First-principles data

SG4 gives B5N3PAs (space group #44) ([001], [100] shear strain component = +1.5%) a ΔE vs. the undeformed cell of 1.416 meV/atom and a τ of 3.690 GPa.

vdW-DF3-opt2 gives Au3Ge (space group #221) a softest optical mode frequency at q = 0 (negative if unstable) of 48.58 cm^-1.

PET-OMAD-S (machine-learned potential) predicts that Be2SnGeP4 (space group #82) has a softest optical mode frequency at q = 0 (negative if unstable) of 110.4 cm^-1.

DFT-r2SCAN predicts that Ta2Pb (space group #139) has a lattice constant a of 3.578 Å, a length of lattice vector c of 9.264 Å, a D_calc of 15.94 g/cm3 and a mean nearest-neighbour distance of 2.911 Å.

mTASK gives ZnCdH2O2F2 (space group #6) (remark: doubtful) a hole conductivity effective mass (directional harmonic mean) of 1.707 m_0.

PBEsol+DMFT gives VCu7 (space group Fm-3m) a maximum long-time d-shell magnetic moment in the paramagnetic phase of 2.906 μ_B and a largest instantaneous d-shell magnetic moment of 3.200 μ_B.

DFT-r2SCAN gives KZnP (space group #187) a lattice constant a of 4.051 Å, a length of lattice vector c of 5.119 Å, a D_calc of 3.092 g/cm3 and a mean nearest-neighbour distance of 2.715 Å.

LAK predicts that YPd2As2 (space group #164) has a density of states N(E) averaged over approximately EF ± 0.2 eV of 0.650 states/eV per atom.

DFT-PBEsol gives chalcopyrite zinc tin arsenide (+0.5% (001) biaxial strain) a ΔE vs. the undeformed cell of 0.312 meV/atom and a half-trace of the in-plane stress tensor (compression negative) of 0.411 GPa.

DFT-PBEsol predicts that Ca2Mg4Te3S3 (space group #12) has a D_calc of 3.853 g/cm3, a mean nearest-neighbour distance of 2.704 Å, a lattice constant a of 20.76 Å, a cell parameter along the b axis of 4.008 Å, a length of lattice vector c of 7.186 Å and a conventional-cell β of 108.9 degrees.

PET-OMAD-S (machine-learned potential) predicts that Mg2Zn3Se5 (space group I-4m2) has a C44 of 26.99 GPa, a Poisson's ratio (Hill) of 0.333, a longitudinal wave velocity of the polycrystalline aggregate of 4.298 km/s, a transverse sound velocity vt of the polycrystalline aggregate of 2.152 km/s and a θD from the mean sound velocity of 249.8 K.

PET-OMat-S (machine-learned potential) gives ScGaAl2N4 (space group Pmm2) an average volume per atom of 11.9 Å³/atom.

PET-MAD-S 1.6 (machine-learned potential) gives BaSnF6 (barium hexafluorostannate) (space group #225) a softest optical mode frequency at q = 0 (negative if unstable) of 15.52 cm^-1.

DFT-r2SCAN predicts that Sr2ZnCdO2Te2 (space group #8) has an average volume per atom of 25.0 Å³/atom.

vdW-DF-cx gives Ba4PBiO (space group #107) a B0 of 39 GPa.

DFT-PBEsol gives KMnSe2 (space group #119) a density of states N(E) averaged over approximately EF ± 0.2 eV of 0.400 states/eV per atom, an average Fermi velocity of 3.542 10⁵ m/s, a spin polarization ratio near the Fermi energy of 99.93 % and a largest local spin magnetic moment μ_spin of 3.645 μ_B.

DFT-r2SCAN gives YCuMg5 (space group #123) a softest optical mode frequency at q = 0 (negative if unstable) of 105.2 cm^-1.

r²SCAN+D4 gives LuLiSSe (space group R-3m) an average electron effective mass of 0.76 m_0.

DFT-r2SCAN gives Sc4NbTe4 (space group #12) (in the unit cell of Sc4SbTe4) a density of states N(E) averaged over approximately EF ± 0.2 eV of 0.438 states/eV per atom.

DFT-HSE06 predicts that MgTaAu2 (space group #47) (in the unit cell of MgTaIr2) has a density of states N(E) averaged over approximately EF ± 0.2 eV of 0.454 states/eV per atom and an average Fermi velocity of 6.005 10⁵ m/s.

PBEsol+SOC gives MgCo2In (space group #225) a density of states N(E) averaged over approximately EF ± 0.2 eV of 0.991 states/eV per atom.

MS-PBEl gives PbSi7 (space group #146) a density of states N(E) averaged over approximately EF ± 0.2 eV of 0.112 states/eV per atom.

DFT-r2SCAN predicts that InGa5As6 (space group P31m) (+3% uniaxial strain along [11-20]) has a computed minimum direct energy gap of 0.448 eV.

As measured, CoGa (Pm-3m) has a volume of 11.98 Å³/atom (diffraction). DFT-r2SCAN gives B2 CoGa an average volume per atom of 11.5 Å³/atom.